First-principles data

With optPBE-vdW, we obtain for tetragonal Fe2UGe2 (I4/mmm, no. 139) (+1% uniaxial deformation along [001]) a total magnetic moment per atom of 0.2 μB per atom. Calculations on rhombohedral Pb3Ba (R-3m, no. 166) (-0.8% equibiaxial strain in (0001)) with PET-OMat-S (machine-learned potential) yield a strain energy of 0.802 meV/atom and an average of the two in-plane principal stresses (tension taken as positive) of -0.479 GPa. Calculations on orthorhombic LaTiO3 (Pnma) with r²SCAN yield a cell volume per atom of 12 Å³ per atom. Experiment gives LaTiO3 (Pnma) a volume of 12.52 Å³/atom (diffraction). Calculations on tetragonal MoTa4HfSi4 (P4/m, no. 83) with MACE-MPA-0 (machine-learned potential) yield a stiffness matrix element C44 of 158.4 GPa, a Poisson's ratio (Hill) of 0.269, a polycrystalline P-wave velocity of 5.633 km/s, an isotropic aggregate V_S of 3.166 km/s and a Debye temperature from elastic constants of 421.3 K. With rVV10, we obtain for triclinic C26H8Br2F14N2O4 (P-1, no. 2) (remark: doubtful: two programs disagree under rVV10) an average electron effective mass of 3.39 m_e. With GFN1-xTB (tight binding), we obtain for Ga4AlBAs6 (P3m1) a cell volume per atom of 22 Å³ per atom. Calculations on NbMoS4 (P-3m1) with r2SCAN+rVV10 yield a formation energy per atom of -1.1 eV atom⁻¹. With LDA, we obtain for tetragonal InRb2Br4Cl (I4mm, no. 107) (remark: doubtful: it includes the strain energy of another functional's geometry) a formation energy per atom of -1.6 eV atom⁻¹. Calculations on cubic SnBa6O8 (Fm-3m, no. 225) with WC (remark: without LO-TO splitting) yield a highest-frequency Γ mode without LO–TO splitting of 448 cm⁻¹. Calculations on rhombohedral Cu4MgP2 (R-3m, no. 166) (+1% uniaxial deformation along [11-20]) with SevenNet-0 (machine-learned potential) yield a strain energy of 0.114 meV/atom and a uniaxial normal stress (compression negative) of 0.304 GPa. Calculations on C6H18Br2N2Pd (C2/m) with r2SCAN+rVV10 (remark: doubtful) yield a harmonic mean of the directional hole effective masses of 3.801 m_e. Calculations on trigonal AlGaB2P4 (P3m1, no. 156) with r²SCAN yield a harmonic mean of the directional hole effective masses of 0.373 m_e. Calculations on cubic AlFeNbMg (F-43m, no. 216) with N12 (remark: doubtful) yield a mean high-frequency relative permittivity of 33.22 and a directionally averaged long-wavelength refractive index of 5.763. With SevenNet-0 (machine-learned potential), we obtain for KVHFBr2 (Pmmm) (remark: without LO-TO splitting) a highest-frequency Γ mode without LO–TO splitting of 1556 cm⁻¹. Calculations on hexagonal PdYP (P-6m2, no. 187) with r²SCAN yield a Debye temperature from elastic constants of 340.3 K. With HSE06+D3(BJ), we obtain for alpha-N (Pa-3) (+2.25% shear strain between [001] and [110]) a calculated smallest direct gap of 9.444 eV. In the lab, N2 (Pa-3) shows an optical gap of 8.5 eV (film, 6 K, VUV absorption). Calculations on Nb2Co (P-3m1) with PBEsol+SOC yield an electronic density of states near the Fermi level (within about 0.2 eV) of 0.915 states/eV per atom, a maximum spin magnetic moment on a single atom of 1.061 Bohr magnetons and a maximum absolute site-resolved orbital moment m_orb of 0.059 Bohr magnetons. Calculations on Sr4CrFeO6 (C2/m) (+0.8% uniaxial strain along [001]) with GGA-PBEsol (remark: doubtful) yield a cell volume per atom of 14 Å³ per atom. With vdW-DF2, we obtain for tetragonal Pd5Ir3 (P4/mmm, no. 123) an electronic density of states near the Fermi level (within about 0.2 eV) of 1.894 states/eV per atom. With HSE06+D3, we obtain for C8H6Br4 (P-1) (at 8 GPa) a calculated band-gap energy of 3.6 eV. Calculations on Heusler TiCo2Al (Fm-3m) with rVV10 yield an electronic density of states near the Fermi level (within about 0.2 eV) of 0.410 states/eV per atom, a mean carrier speed at the Fermi energy of 3.351 10⁵ m/s, a spin polarization around the Fermi energy of 90.23 %, a shear modulus (VRH average) of 98.35 GPa, an isotropic Young's modulus in the Voigt–Reuss–Hill (VRH) scheme of 249.9 GPa and a stiffness matrix element C11 of 278.0 GPa. Calculations on orthorhombic C2H6Br5SeTa (Cmc2_1, no. 36) (+0.8% equibiaxial strain in (100)) with r2SCAN+rVV10 (remark: doubtful) yield an average electron effective mass of 3.70 m_e. With r²SCAN, we obtain for hexagonal Cu7Al (P-6m2, no. 187) a calculated band-gap energy of 0.0 eV. Calculations on Sr4Ca2SnGeSe8 (C2/m) (+2.4% shear strain between [001] and [010]) with GGA-PBEsol (remark: doubtful) yield a harmonic mean of the directional hole effective masses of 0.757 m_e.